Computed values

SnGe2SeTe2 [P3m1], (11-20) surface, 4.1 Å film
functional: DFT (PBE)
computed energy gap: 0.64 eV

(0001)-oriented corundum-type Ga₂O₃ surface, 6.8 Å thick layer
functional: SevenNet-l3i5 (machine-learned potential)
surface energy: 0.77 J/m²

Al3 In1 P4 [P-43m]
functional: WC
hole effective mass mh* harmonically averaged over directions: 0.346 m_e
formation energy referenced to the F-43m phases of AlP and InP: 9.154 meV atom⁻¹

Hf1 S6 Zr2 [P-3m1], neutral point defect Zr_Hf, 36-atom supercell, elemental reference states
functional: DFT (PBEsol)
remark: doubtful
formation energy: -0.20 eV

(11-20)-oriented δ′-NbN surface, 7.5 Å thick layer
functional: DFT (PBE)
average nearest-neighbor distance: 2.110 Å
vertical distance between the film's topmost and bottommost nuclei: 5.918 Å
min. internuclear distance: 2.023 Å

(11-20)-oriented Al2 P1 Sb1 surface [R3m], 4.1 Å thick layer
functional: DFT (PBE)
surface energy: 0.45 J/m²

Sn2SSe3 [P21/m], sheet, 2 layers
functional: LAK
VBM depth below vacuum: 6.38 eV

hexagonal CdSe
functional: DFT (PBEsol)
mean atomic volume: 28.1 Å3/atom
experimental value: volume = 28.05 Å³/atom (diffraction)

Co1 Fe2 Ni1 [Pmmm]
functional: DFT-LDA
cell length a: 2.414 Å
lattice constant b: 3.435 Å
unit-cell parameter c: 4.836 Å
ρ: 9.498 g/cm3
average nearest-neighbor distance: 2.387 Å
min. internuclear distance: 2.362 Å

SnGe [Pmma], neutral Sn vacancy, 32-atom cell
functional: MS2
DOS within ~0.4 eV of EF: 0.228 states/eV per atom

CuSe2 [Pnnm]
functional: DFT (PBE)
DOS within ~0.2 eV of EF: 0.485 states/eV per atom

Ge1 S2 Sb2 Te2, neutral point defect S_Te (next to 3 Sb) in a sheet, 28-atom supercell, elemental reference states
functional: DFT (PBE)
formation energy: -0.18 eV

Br1 Hf1 N1, neutral point defect V_Br in a sheet, supercell of 24 atoms
functional: PW91
remark: doubtful: the moment doesn't fit the electron count, so bands are partly filled on this k-mesh
computed largest energy gap near the Fermi level: 1.783 eV
computed E_LUMO − E_HOMO: 0.000 eV

Hg1 Se2 Te2 Zn3 [Pmm2], neutral point defect V_Te (next to 2 Hg and 2 Zn), supercell of 32 atoms
functional: DFT (PBEsol)
mean outward NN displacement Δr around the defect: -0.218 Å
maximum atomic displacement in the host lattice: 0.879 Å

(001)-oriented Cs1 I3 surface [Pnma], 10.5 Å thick layer
functional: DFT (r2SCAN)
electron affinity: 4.00 eV

PdPtTe2 [R3m], neutral Pd interstitial, 28-atom cell
functional: rev-vdW-DF2
DOS within ~0.4 eV of EF: 0.483 states/eV per atom

(11-20)-oriented Al4 P3 Sb1 surface [R3m], 4.0 Å thick layer
functional: DFT (PBEsol)
VBM depth below vacuum: 5.74 eV

SrTiO3 [Pm], Ca substituting for Sr, 1 in 6
functional: DFT (PBE)
computed largest energy gap near the Fermi level: 1.912 eV
computed E_LUMO − E_HOMO: 1.912 eV
experimental value: undoped SrTiO3 (Pm-3m): band gap = 3.2 eV (bulk)

(11-20)-oriented Al1 Ni1 surface [R-3m], 6.8 Å thick layer
functional: DFT (PBE)
DOS within ~0.2 eV of EF: 0.694 states/eV per atom

YCu [Pm-3m]
functional: DFT (PBE)
DOS within ~0.4 eV of EF: 0.726 states/eV per atom
intraband plasma frequency ωp (isotropic average): 5.050 eV
mean ρ0 × λ over crystal directions: 11.62 10⁻¹⁶ Ω m²

HfSnS2Se2 [Cm]
functional: PBE+D3(BJ)
cell length a: 13.54 Å
lattice constant b: 3.677 Å
unit-cell parameter c: 6.529 Å
ρ: 6.012 g/cm3
average nearest-neighbor distance: 2.582 Å
conventional-cell β: 118.0 °

Mo1 O6 W1 [Pm]
functional: HSE06@PBE
computed energy gap: 2.96 eV

luzonite AlGa₃As₄ [P-43m]
functional: DFT (PBEsol)
mean atomic volume: 23.0 Å3/atom

cubic perovskite CsCdF₃, point defect O_F, 4.17% O substitution
functional: DFT (PBE)
total magnetization of the cell: 1 Bohr magnetons
maximum spin magnetic moment on a single atom: 0.915 Bohr magnetons

Hg1 Se1 Te2 Zn2 [Cm], point defect Ag_Hg, at a (10-10) biaxial strain of +4.5% (ordered structure's axes), site fraction 1/4
functional: optB86b-vdW
remark: doubtful: it includes the strain energy of another functional's geometry
substitution energy E_sub: 0.57 eV

(110)-oriented B6 La1 surface [Pm-3m], 8.8 Å thick layer
functional: DFT (PBEsol)
average nearest-neighbor distance: 1.861 Å
vertical distance between the film's topmost and bottommost nuclei: 7.581 Å
min. internuclear distance: 1.645 Å

(11-20)-oriented Sc1 Y1 surface [P-6m2], 10.3 Å thick layer
functional: DFT (PBE)
DOS within ~0.2 eV of EF: 2.003 states/eV per atom

Ag1 Al1 Cl4 [C2/m], sheet, layer count 3
functional: HSE06@PBE
electron affinity: 3.11 eV

Si4 Ta1 Ti1 [C2/m]
functional: WC
computed energy gap: 0.00 eV

(100)-oriented Al4 Cu1 Rh1 surface [I422], 6.0 Å thick layer
functional: DFT (PBEsol)
remark: doubtful
DOS within ~0.2 eV of EF: 0.441 states/eV per atom

(100)-oriented Cs2 I6 Pd1 surface [I4/mmm], 4.4 Å thick layer
functional: DFT (PBEsol)
surface energy: 0.14 J/m²

Al5 Ga2 In1 Se5 Te3 [Pm]
functional: r2SCAN+D3(BJ)
remark: doubtful
unit-cell parameter c: 16.78 Å